## CsSbSe2 (P21/c)
r2SCAN-L results
heat of formation: -0.82 eV atom⁻¹

## dioptase (CuSiO3·H2O)
r2SCANh results
heat of formation: -1.74 eV atom⁻¹
experiment: formation enthalpy -324.8 kcal/mol for CuSiO3(H2O) (dioptase)

## hexagonal WC (P-6m2)
revTPSS results
heat of formation: -0.23 eV atom⁻¹
experiment: formation enthalpy -9.67 kcal/mol (α, 298.15 K)

## Tb4GaSbS9 (Aea2)
HSE06, corrected for spin-orbit coupling results
heat of formation: -1.73 eV atom⁻¹

## BaZnOS (Cmcm)
LDA results
heat of formation: -2.01 eV atom⁻¹

## Zn3As2 (P42/nmc)
HSEsol results
heat of formation: -0.22 eV atom⁻¹
experiment: formation enthalpy -136 kJ/mol

## LaCuOS (P4/nmm)
BEEF-vdW results
heat of formation: -2.07 eV atom⁻¹

## Tl2Te3 (Cc)
r²SCAN results
heat of formation: -0.20 eV atom⁻¹
experiment: Tl2Te3 (C2/c): formation enthalpy -90.2 kJ/mol (at 298 K, by electromotive force measurements)

## MgB4 (Pnma)
revTPSS results
heat of formation: -0.14 eV atom⁻¹
experiment: formation enthalpy -71.93 kJ/mol (calorimetry)

## argyrodite-type Ag8SiS6 (Pna21)
LDA results
remark: it relaxed far from the starting structure
heat of formation: -0.20 eV atom⁻¹

## Ta2AlC MAX phase
revPBE+D3 results
heat of formation: -0.56 eV atom⁻¹

## Ni2Si (Pnma)
LAK results
heat of formation: -0.40 eV atom⁻¹
experiment: formation enthalpy -132 kJ/mol (anti-PbCl2 type, low-temperature form, 298 K)

## Heusler Ru2HfSn (Fm-3m)
OFR2 results
heat of formation: -0.62 eV atom⁻¹

## C14 Laves phase NbFe2 (P63/mmc)
rVV10 results
heat of formation: -0.17 eV atom⁻¹
experiment: formation enthalpy -14.7 kcal/mol (298 K)

## ThSi (Pnma)
HSE06+D3 results
heat of formation: -0.86 eV atom⁻¹
experiment: formation enthalpy -128 kJ/mol (orthorhombic, 298 K)

## XA-type Fe2CoSi
B3LYP results
heat of formation: -0.09 eV atom⁻¹

## ilmenite NaBiO3
PBE+D3 results
heat of formation: -1.23 eV atom⁻¹

## NdPt2 (Fd-3m)
rev-vdW-DF2 results
heat of formation: -1.07 eV atom⁻¹
experiment: formation enthalpy -293.8 kJ/mol (powder, direct synthesis calorimetry)

## CaC2-type CeC2
OFR2 results
heat of formation: -0.29 eV atom⁻¹
experiment: formation enthalpy -97.069 kJ/mol (298 K)

## CdCl2-type CoCl2 (R-3m)
revPBE results
remark: it relaxed far from the starting structure
heat of formation: -0.56 eV atom⁻¹
experiment: formation enthalpy -312.5 kJ/mol (hexagonal, 298 K)

## B1 KI
r2SCAN-L results
heat of formation: -1.64 eV atom⁻¹
experiment: formation enthalpy -327.9 kJ/mol (298 K)

## Bi12SiO20 (I23)
SCAN results
heat of formation: -1.33 eV atom⁻¹

## tetragonal Mo2N
RPBE results
heat of formation: -0.15 eV atom⁻¹
experiment: formation enthalpy -81.89 kJ/mol (powder, 298 K, combustion calorimetry)

## PbB4O7 (Pmn21)
PBE+D3 results
heat of formation: -2.28 eV atom⁻¹
experiment: formation enthalpy -2858 kJ/mol, or -2.468 eV/atom (298 K)

## Sc5Pb3 (P63/mcm)
revPBE+D3 results
heat of formation: -0.53 eV atom⁻¹
experiment: formation enthalpy -490 kJ/mol, or -0.635 eV per atom (give or take 0.03, by direct synthesis calorimetry)

## Sr2CuO2Cl2 (I4/mmm)
GGA-PBEsol results
heat of formation: -2.17 eV atom⁻¹

## rhombohedral AgTaO3 (R3c)
GGA-PBE results
heat of formation: -1.98 eV atom⁻¹

## NiAs-type PtSn (P63/mmc)
SCAN results
heat of formation: -0.68 eV atom⁻¹
experiment: formation enthalpy -117 kJ/mol, or -0.607 eV per atom (give or take 0.022, at 298 K, by direct calorimetry)

## NiSO4 (Cmcm)
PBE+U results
heat of formation: -1.59 eV atom⁻¹
experiment: formation enthalpy -873.2 kJ/mol (orthorhombic, 298 K)

## stannite Cu2CdSnSe4 (I-42m)
optB86b-vdW results
heat of formation: -0.33 eV atom⁻¹

## AlTi4N3 (P63/mmc)
vdW-DF2 results
heat of formation: -1.42 eV atom⁻¹

## OsO4 (C2/c)
LDA results
heat of formation: -1.14 eV atom⁻¹
experiment: formation enthalpy -94.2 kcal/mol, or -0.817 eV/atom (yellow, 298 K)